| crystal | space group | case | experiment | theory | remark | result |
|---|---|---|---|---|---|---|
| trigonal SrGe2 | - | - | - | DFT-PBE | - | density ρ 4.96 g cm⁻³; E_compound − E_competing phases -37 meV atom⁻¹; crystal binding energy relative to isolated atoms 3.52 eV/atom; electronic density of states at the Fermi level N(EF) 0.14 per eV per atom |
| CaRb2H4 | I4/mmm | - | - | DFT-r2SCAN | - | ΔHf -0.43 eV/atom |
| Rh7Sr3Li2(01-12) slab | R-3m | - | - | DFT-r2SCAN | - | WF 3.23 eV |
| SnSr | Cmcm | - | - | DFT-PBE | - | ΔHf -0.68 eV/atom |
| GaLaSrO4 | I4mm | - | - | DFT-HSE06 | - | ΔHf -2.81 eV/atom |
| Pr4O4Se3 | Amm2 | - | band gap = 1.9 eV (powder, diffuse reflectance) | DFT-HSE06 | 4f levels left out | calculated band gap 2.34 eV |
| Ir2BaGe2 | P21/c | - | - | r2SCAN+rVV10 | - | ΔHf -0.68 eV/atom |
| Heusler Ni2MnGe | Fm-3m | - | - | DFT-PBE | - | maximum atomic magnetic moment μ_max 3.36 μ_B; magnetisation μ0M 0.94 T; abs(P(EF)) 23 %; ferromagnetic stabilization energy relative to the lowest competing magnetic order 44 meV per magnetic atom |
| Rh2HfLa | Cmcm | - | - | r2SCAN+rVV10 | - | ΔHf -0.82 eV/atom |
| BiSnI | P3m1 | no spin | - | r2SCAN+rVV10 | - | density ρ 6.10 g cm⁻³; crystal binding energy relative to isolated atoms 2.60 eV/atom; electronic density of states at the Fermi level N(EF) 0.01 per eV per atom |
| ZnSe with 50% ZnTe, doped with 10^16 cm⁻³ Li, grown at 800 °C with anion share 0.5 | - | - | - | VASP (PBEsol with hybrid band edges) | - | log₁₀(p/cm⁻³) 15.92; log₁₀ of the charge carried by compensating defects in e per cm³ 15.12; log₁₀(solubility/cm⁻³) 20.52; supersaturation (μ − μ_sat) -0.911 eV |
| BaGeO3 | R-3 | - | - | DFT-HSE06 | - | calculated band gap 4.92 eV |
| Ca6TeO12 | R-3 | - | - | DFT-r2SCAN | - | net magnetization 0.00 μB per atom |
| ThCuCsTe3 | Cmcm | - | - | DFT-HSE06 | - | calculated direct band gap 1.81 eV |
| ScInSn | I41/amd | - | - | DFT-PBE | - | ΔHf -0.43 eV/atom |
| Al4ThHo | P6/mmm | - | - | DFT-r2SCAN | 4f moments left out | net magnetization 0.00 μB per atom |